First-principles data

FrK2H3 (P-3m1, no. 164) was studied in r2SCAN, where its calculated band gap equals 2.77 eV. Within rVV10, TiHfS2Se2 (P-3m1, no. 164) (at 6 GPa) is found to have a calculated band gap of 0.00 eV. Within r2SCAN, BeCd3S4 (I-42m, no. 121) is found to have a calculated band gap of 2.15 eV. Within HSE03, Cd2BeSSe2 (P3m1, no. 156) is found to have a calculated band gap of 1.79 eV. Ca2Rh2Hg (Immm) was studied in HSE06, where its calculated band gap equals 0.00 eV. zinc-blende MgTe was studied in r2SCAN+D4, where its calculated band gap equals 3.11 eV. As measured, it has a band gap of 3.67 eV (2 K). Within evGW@r2SCAN, InGa5Sb6 (R3) (-1% biaxial strain in the (0001) plane) is found to have a calculated band gap of 0.74 eV. CsPbInCl6 (P312, no. 149) (-2.4% uniaxial strain along [11-20]) was studied in MS1, where its calculated band gap equals 3.87 eV.